First-principles data

Crystal	Symmetry	Theory	Result	measured
W3O7F	Cmmm	r²SCAN+U	nearest-neighbour W–O distance 1.90 angstrom; nearest-neighbour W–F distance 2.14 angstrom	-
tetragonal Zr$_2$TaIn	P4/mmm	r²SCAN	abs. cross section per particle volume (small sphere in water, 400–700 nm) 11 μm²/μm³; abs. cross section per particle volume (small sphere in water, 700–1350 nm) 6.2 μm²/μm³	-
tetragonal RbNaCdTe$_2$	I-4m2	r²SCAN+rVV10 shifted to the HSE06 gap	theoretical optical absorption onset relative to E$_g$ 0.09 eV; photon energy at which the direct absorption coefficient reaches 10 μm⁻¹ 2.87 eV; direct optical absorption coefficient α at λ = 589 nm 1.7 per μm; ideal solar cell efficiency for a 0.5 μm thick absorber with direct absorption only 22.4 %	-
tetragonal ScPd$_5$Ga	P4/mmm	r²SCAN	scandium 3d density of states at the Fermi energy per eV per scandium atom 0.54; palladium 4d density of states at the Fermi energy per eV per palladium atom 0.17; gallium 4s density of states at the Fermi energy per eV per gallium atom 0.077; gallium 4p density of states at the Fermi energy per eV per gallium atom 0.43	-
monoclinic Cs$_2$K(CO$_3$)$_2$	C2/m	HSE	size of the largest magnetic moment inside any oxygen atomic sphere 0.11 μ_B	-
triclinic BiB$_3$S$_6$	P1	r²SCAN	electron density-of-states effective mass 1.7 m_e; effective DOS N$_c$ (T = 300 K) 5.4e+19 cm^-3; energy separation between the two lowest conduction bands 1.16 eV; hole effective mass 1.3 m_e; hole DOS effective mass 1.9 m_e; effective DOS N$_v$ (T = 300 K) 6.6e+19 cm^-3	-
monoclinic TiTaSe$_4$	P2/m	r²SCAN+rVV10	Drude plasma frequency 3.46 eV; √⟨v_F²⟩ 5.20 ×10⁵ m/s; interconnect figure of merit ρλ 21.9 ×10⁻¹⁶ Ω m²; minimum plasma energy ħω_p 1.17 eV; largest principal plasma frequency 4.36 eV; ρ × λ (best axis) 14.0 ×10⁻¹⁶ Ω m²	-
trigonal bismuth telluroiodide	P3m1	r²SCAN+rVV10	shear modulus G 11.9 GPa; modulus of elasticity in tension 29.8 GPa; Poisson ratio (ν) 0.26; theoretical density 6.68 g/cm^3; modulus of hydrostatic compression 19.3 GPa; A^U 1.4	density = 6.91 g/cm³ (experimental density), bulk modulus = 20.5 GPa (third-order Birch-Murnaghan fit)